DFT results

compound & symmetry & system & theory & remark & result & measured \\
\hline
Mg$_3$S$_2$Se (100) surface & Immm & 9.3-Å-thick slab & MS-PBEl & - & electron affinity 3.2 eV & - \\
Ag2Au3In & C2 & - & DFT (r2SCAN) & - & density 14.12 g/cm³; mean distance to the nearest neighbour 2.897 Å; lattice constant a 8.887 Å; lattice constant b 5.065 Å; lattice constant c 5.599 Å; β of the conventional cell 120.7 ° & - \\
CsRb$_3$Gd$_4$Se$_8$ & R$\bar{3}$m & - & DFT (PBEsol) & - & magnetic moment 1.8 μB/atom & - \\
SnGe$_3$Se$_3$Te (010) surface & Cm & 6.1-Å-thick slab & DFT (r2SCAN) & - & mean distance to the nearest neighbour 2.540 Å; distance between the film's outermost nuclei 4.219 Å; shortest distance between two atoms 2.296 Å & - \\
FeIrPt6 & I4/mmm & (100) surface, 3.9 Å film & PBEsol+SOC & - & magnetic moment 0.5 μB/atom & - \\
In$_4$GaTe$_5$ (001) surface & Immm & 10.8-Å-thick slab & hybrid DFT (HSE06) & - & density of states within about 0.2 eV of the Fermi level 0.340 states/eV per atom & - \\
Mn$_2$HfWO$_8$ (010) surface & Cmmm & 10.5-Å-thick slab & DFT (PBEsol) & not the ground state & largest spin moment on one atom 3.324 μB & - \\
Sr$_4$Mg$_5$La (110) surface & P4/mmm & 11.5-Å-thick slab & hybrid DFT (HSE06) & - & calculated band gap 0.0 eV & - \\
La$_2$Cu$_3$Si (10$\bar{1}$0) surface & P6$_3$/mmc & 4.8-Å-thick slab & DFT (PBEsol) & - & work function 2.5 eV & - \\
Mg5Sc3 & I4/mmm & (100) surface, 12.6 Å film & MVS & - & work function 3.9 eV & - \\
theta-Al$_2$O$_3$ & - & lead-for-aluminum substitution (PbAl) (4-fold site), 1 of 16 replaced & DD-RSH-CAM & - & calculated gap between filled and empty levels 3.125 eV; net spin moment of the cell 1 μB; largest spin moment on one atom 0.205 μB & - \\
MgAg$_2$SiSSe$_3$ & Cm & - & SevenNet-0+D3(BJ) (machine-learned potential) & - & lowest optical phonon at the zone centre (negative if imaginary) 23.26 cm⁻¹ & - \\
tetragonal YNbO$_4$ (001) surface & - & 5.4-Å-thick slab & hybrid DFT (HSE06) & - & calculated band gap 5.9 eV & bulk YNbO4 (monoclinic fergusonite, C2/c): band gap = 4.55 eV (powder, UV-vis diffuse reflectance) \\
CuHg2AlSe4 & Pmn21 & - & PET-OMat-S (machine-learned potential) & - & formation energy -0.4 eV/atom & - \\
Cu$_2$ZnO$_3$ (100) surface & Pmmn & 7.8-Å-thick slab & WC & doubtful: it includes the strain energy of another functional's geometry & surface energy 1.1 J/m2 & - \\
Ba$_4$Nb$_2$O$_9$ & P6$_3$/m & - & SevenNet-0+D3(BJ) (machine-learned potential) & - & formation energy -2.9 eV/atom & - \\
rock-salt SrO & Fm-3m & - & DD-RSH-CAM & - & calculated widest gap near the Fermi level 6.177 eV; calculated gap between filled and empty levels 6.177 eV & band gap = 6.0 eV \\
inverse Heusler Mn$_2$CoSb (110) surface & - & 6.3-Å-thick slab & HSE03 & - & density of states within about 0.2 eV of the Fermi level 0.245 states/eV per atom; spin polarisation near the Fermi level 16.63 %; largest spin moment on one atom 4.210 μB & - \\
Ga$_4$NP$_3$ (11$\bar{2}$0) surface & P3m1 & 9.2-Å-thick slab & DFT (PBEsol) & - & ionization potential 5.3 eV & - \\
NbNi2 & I4/mmm & neutral Ni vacancy, 27-atom cell & DFT (r2SCAN) & - & density of states within about 0.4 eV of the Fermi level 0.589 states/eV per atom & - \\
Cs$_2$Al$_2$P$_2$S (010) surface & C2/m & 9.9-Å-thick slab & HISS+SOC & doubtful: it includes the strain energy of another functional's geometry & surface energy 0.4 J/m2 & - \\
Hf$_2$TiSnTe$_5$S$_3$ & Pm & - & r²SCAN+rVV10 & doubtful: it includes the strain energy of another functional's geometry & energy of mixing from Hf2TiSnS8 and Hf2TiSnTe8 in the P2/m structure 37.18 meV/atom & - \\
Ta$_4$Pt & I4/m & neutral platinum vacancy defect (VPt), 25-atom supercell & DFT (r2SCAN) & - & density of states within about 0.4 eV of the Fermi level 0.763 states/eV per atom & - \\
Y$_2$CoZn & P4/mmm & - & MACE-MPA-0 (machine-learned potential) & - & elastic constant C44 33.34 GPa; Poisson's ratio (Hill average) 0.291; longitudinal speed of sound in a polycrystal 4.450 km/s; transverse speed of sound in a polycrystal 2.415 km/s; elastic Debye temperature 291.1 K & - \\